[DFT-r2SCAN] alpha-RhBi2: enthalpy of formation = -0.2 eV atom⁻¹
[DFT-r2SCAN] Ni5B in Cmcm: atomic volume = 10 Å³/atom
[DFT-PBE] Hf2 O7 W1 in P-1: magnetization M = 0.0 μB per atom
[DFT-PBE] Na2MnO3 in C2/m: magnetization M = 0.0 μB per atom
[DFT-r2SCAN] As1 Fe6 Rh1 in I4/mmm: enthalpy of formation = 0.0 eV atom⁻¹
[DFT-r2SCAN] Cl7 Cs1 Na2 Pb2 in I4/mmm: calculated density = 3.75 g/cc, formation energy with respect to competing phases = 35 meV per atom, atomisation energy per atom = 3.23 eV atom⁻¹
[HSE06 with spin-orbit coupling] RbZn4As3 in P-6m2: calculated bandgap = 0.2 eV; vs measured: RbZn4As3 (P4/mmm): band gap 0.58 eV (polycrystal, Arrhenius fit of intrinsic resistivity above 595 K)
[r2SCAN+U] Mn5 Ni4 O14 in P-1: enthalpy of formation = -1.6 eV atom⁻¹
[DFT-PBE] brucite Mg(OH)2: enthalpy of formation = -1.7 eV atom⁻¹; vs measured: formation enthalpy -925 kJ/mol (298 K)
[DFT-HSE06] B1 Ca2 N5 in C2/m: magnetization M = 0.0 μB per atom
[r2SCAN+rVV10] Ba1 Fe2 Te3 in Pm: largest atomic magnetic moment = 3.19 Bohr magnetons, magnetization = 0.00 T, energy gain of the FM state over the most stable alternative spin configuration = -128 meV per magnetic atom
[DFT-r2SCAN] C2 Ru1 Si3 in P-4m2: atomic volume = 11 Å³/atom
[DFT-PBE] Ba3 Mg1 Te4 in I-43m: calculated density = 5.31 g/cc, formation energy with respect to competing phases = 109 meV per atom, atomisation energy per atom = 3.58 eV atom⁻¹
[DFT-r2SCAN] CaMn4Al8 in I4/mmm: magnetization M = 0.0 μB per atom
[DFT-r2SCAN] B1 C1 V3 in Cmcm: elastic shear modulus = 168 GPa, E = 418 GPa
[DFT-PBE] Sr2S in P-3m1: calculated density = 3.08 g/cc, formation energy with respect to competing phases = 108 meV per atom, atomisation energy per atom = 3.43 eV atom⁻¹, DOS(E_F) = 0.60 per eV per atom
[r2SCAN+U] Li1 Ni3 O4 in Immm: largest atomic magnetic moment = 1.66 Bohr magnetons, magnetization = 0.17 T, modulus of the electron spin polarization P(E_F) = 100 %, energy gain of the FM state over the most stable alternative spin configuration = -42 meV per magnetic atom
[DFT-PBE] Eu1 In1 Pd1 in Pnma: calculated density = 8.57 g/cc, formation energy with respect to competing phases = -36 meV per atom, atomisation energy per atom = 3.38 eV atom⁻¹, DOS(E_F) = 0.98 per eV per atom
[a learned potential, harmonic, on a structure that the potential relaxed and DFT didn't] Ag1 La3 S7 Sn1 in P63: lowest Γ-point optical phonon frequency from a machine-learned potential (negative if imaginary) = 32 cm-1, ML-potential frequency of the top Gamma-point phonon excluding the LO shift = 409 cm-1, lowest phonon frequency at cell-doubling wavevectors from a machine-learning potential (negative if imaginary) = 29 cm-1, most negative phonon frequency (MLIP, 0 if no imaginary modes) = 0 cm-1, highest phonon frequency from a machine-learned interatomic potential = 416 cm-1, MLIP-predicted mean phonon wavenumber = 188 cm-1
[r2SCAN+rVV10] Au2 Ba3 O6 in C2/m, without spin polarization: calculated density = 7.78 g/cc, atomisation energy per atom = 4.73 eV atom⁻¹
[DFT-PBE] Cr1 N3 V2 in R-3m: atomic volume = 8 Å³/atom
[DFT-r2SCAN] K1 Ni1 O9 P3 in R3: calculated bandgap = 3.5 eV
[HSE06+D3] TlAsO2 in C2/c: calculated direct gap E_g^dir = 2.88 eV, calculated density = 7.00 g/cc, formation energy with respect to competing phases = 69 meV per atom
[r2SCAN+rVV10] Ba1 Ge1 Na2 Te4 in I-42m: calculated density = 4.94 g/cc, formation energy with respect to competing phases = 10 meV per atom, atomisation energy per atom = 3.33 eV atom⁻¹